Within PET-OMat-S (machine-learned potential), MnFePt6 (space group P4/mmm) is found to have a V/N of 15.0 Å3/atom.
NbTi3Si8 (space group Pmm2) (+2% uniaxial strain along [100]) was studied in DFT-PBEsol (remark: doubtful: the average over energy may be far from the value at the Fermi level itself, and can even change the other way), where its DOS near E_F (about ±0.4 eV) equals 0.344 states/eV per atom.
Within DFT-PBE, Ga4AsSb3 (space group P-43m) is found to have a ΔE_f of -0.21 eV per atom.
K3Na3Cu6As4 (space group Cm) (-1.5% biaxial strain in the (001) plane) was studied in PBE+D3, where its calculated minimum direct band gap equals 0.674 eV.
MgScSe2I (space group I-4m2) was studied in DFT-PBEsol, where its lattice parameter along the a axis equals 4.261 Å, its length of lattice vector c equals 15.94 Å, its D_calc equals 4.066 g/cm^3 and its average distance from each atom to its closest neighbor equals 2.650 Å.
Within CHGNet 0.3.0 (machine-learned potential), hexagonal tungstia (space group P6/mmm) (remark: doubtful) is found to have an energy difference ΔE with respect to the P4/ncc phase of 6.59 meV atom⁻¹.
Within rev-vdW-DF2, Ge2SbAsTe5 (space group P3m1) (+0.5% biaxial strain in the (0001) plane) is found to have a V/N of 29.0 Å3/atom.
cubic lead(II) titanate (space group Pm-3m) (started as Pmmm) was studied in PBE0, where its calculated minimum direct band gap equals 3.456 eV.
YLuSi2O7 (space group C2) was studied in SevenNet-0 (machine-learned potential), where its V/N equals 13.1 Å3/atom.
Pb2BiTaO6 (space group I4/m) was studied in DFT-r2SCAN, where its calculated minimum direct band gap equals 2.154 eV.
InGa3Al2N6 (space group Cm) was studied in HSE06@PBE, where its calculated energy gap equals 3.00 eV.
Within DFT-PBEsol, SnSiGe8C2 (space group Cm) is found to have a d_min(Si–first shell) of 1.890 Å and a maximum distance from Si to its first-shell neighbors of 1.890 Å.
CdZnSe2 (space group P-4m2) was studied in DFT-PBE (remark: doubtful), where its static k value equals 11.8.
CoNbAl6 (space group C2/m) was studied in DFT (LDA), where its V/N equals 14.3 Å3/atom.
Within DFT-r2SCAN, CrAsO4 (chromic arsenate) (space group I-4) is found to have a magnetic moment per atom of 0.50 μ_B/atom.
Within SevenNet-0 (machine-learned potential), FeVO4 (iron orthovanadate) (space group Cmmm) is found to have a modulus of rigidity (Hill average) of 60.47 GPa and a Hill Young's modulus E_H of 158.9 GPa.
When AlPO4 (P3221) is measured, the electronic permittivity is 2.35 (along c, optical value quoted from Weber's handbook). When AlPO4 (berlinite, P3121) is measured, the refractive index is 1.524 (at 589 nm). AlPO4 (space group I-4) was studied in DFT-PBEsol, where its lowest zone-centre optic mode frequency (negative when imaginary) equals 112.9 cm^-1, its one-third of the trace of the high-frequency dielectric tensor equals 2.153, its polarization-averaged long-wavelength refractive index equals 1.467 and its birefringence Δn (n_e − n_o) equals 0.003.
Within DFT-PBEsol, 2H-YCuO2 is found to have a V/N of 15.0 Å3/atom.
HfTiO4 (hafnium titanate) (space group I-4m2) was studied in PET-OMAD-S (machine-learned potential), where its V/N equals 12.6 Å3/atom.
Within PBE+D3(BJ), YNbAs2Cl2 (space group P-6m2) is found to have a ΔE_f of -0.57 eV per atom.
Ti2NbN3 (space group Cmmm) was studied in DFT-r2SCAN (remark: doubtful: it includes the strain energy of another functional's geometry), where its configurational energy (I4/mmm ordering taken as zero) equals -5.077 meV atom⁻¹.
CsGa7 (space group R-3m) (+1% uniaxial strain along [0001]) was studied in DFT (LDA), where its DOS near E_F (about ±0.4 eV) equals 0.199 states/eV per atom, its ΔE vs. the undeformed cell equals 0.613 meV atom⁻¹ and its uniaxial tensile stress (negative in compression) equals 0.880 GPa.
Within DFT-PBEsol, YScInN3 (space group Imm2) (remark: without LO-TO splitting) is found to have a top zone-centre optical mode of 532 cm^-1.
Within LAK, MoAg (space group Cmmm) (+1% uniaxial strain along [001]) is found to have a DOS near E_F (about ±0.2 eV) of 0.739 states/eV per atom, a ΔE vs. the undeformed cell of 0.667 meV atom⁻¹ and a uniaxial tensile stress (negative in compression) of 0.893 GPa.
MgZnSe2 (space group R3m) (+1.5% uniaxial strain along [0001]) was studied in HSE06@PBE, where its calculated energy gap equals 2.59 eV.
SnGeSe2 (space group R-3m) (+1.8% shear strain between [11-20] and [1-100]) was studied in DFT-PBE, where its ΔE vs. the undeformed cell equals 0.920 meV atom⁻¹ and its σ_shear equals 0.669 GPa.
Within DFT-PBE, Co2NCl (space group P-4m2) is found to have a V/N of 12.9 Å3/atom.
L12 TiZn3 (space group Pm-3m) was studied in DFT (LDA), where its compression modulus equals 130 GPa.
A sheet of SnCdSSe (+1.6% biaxial strain in its plane) was studied in DFT-HSE06 (remark: doubtful), where its CBM depth below vacuum equals 3.40 eV.
Na4AgAlSn2 (space group C2/m) was studied in revPBE, where its V/N equals 28.1 Å3/atom.
Within DFT-PBEsol, Sc2YN3 (space group I4/mmm) is found to have a lattice parameter along the a axis of 3.274 Å, a length of lattice vector c of 13.79 Å, a D_calc of 4.961 g/cm^3, an average distance from each atom to its closest neighbor of 2.215 Å, a d_min(Y–first shell) of 2.315 Å and a maximum distance from Y to its first-shell neighbors of 2.376 Å.
Zn2InAl3O8 (space group R-3m) (at 12 GPa) was studied in r²SCAN+D3(BJ), where its electron band mass equals 0.35 m_0.